First-principles data

Ti$_{5}$SiN$_{8}$ (space group I$\bar{4}$), neutral silicon antisite on the titanium site (SiTi) (site 1 of 2), 28-atom supercell, elemental reference states by PET-OMat-S (machine-learned potential) → formation enthalpy 0.81 eV
CdAl2 (space group Immm), (100) surface, 10.1 Å film by RPBE → surface energy 0.61 J m-2
graphite (C) (space group P63/mmc), sheet, 1 layer by HSE06 → computed band-gap energy 0.00 eV [lab value: C (P63/mmc): band gap = 0.0 eV (film, 1 layer, electrical transport in field-effect transistors)]
LiSrN (space group P4$_{2}$/mmc), neutral native nitrogen interstitial (N$_\text{i}$), simulation box of 24 atoms by PBE+D3 → total spin magnetic moment of the cell 1 μ_B, max. atomic spin moment m$_{s}$ 0.399 μ_B
defect chalcopyrite CdAl$_{2}$Te$_{4}$, zinc substitutional on aluminum (ZnAl) (site 2 of 2), 1/10 substitution by PBE → a-axis lattice constant 6.266 angstrom, lattice constant c 11.96 angstrom, ⟨d$_{NN}$⟩ (dopant site, 4-fold coordination) 2.679 angstrom, atomic volume change ΔΩ/Ω$_{0}$ -0.561 %
HfZrN$_{2}$ (space group Pm), oxygen substitutional on nitrogen (ON) (site 1 of 6), 1/12 substitution by r²SCAN → DOS within ~0.4 eV of E$_{F}$ 0.309 states/eV per atom
Ti$_{3}$CrN$_{4}$ (space group C2/m) by optB88-vdW → computed band-gap energy 0.00 eV
NiSi2 (space group P-3m1) by PBE → DOS within ~0.2 eV of E$_{F}$ 0.290 states/eV per atom, mean Fermi speed 9.620 10⁵ m/s